Calculated properties

In4GeS4 [Pa-3]; r2SCAN; cell volume per atom: 25.9 A^3/atom; vs expt.: volume = 24.75 Å³/atom (diffraction)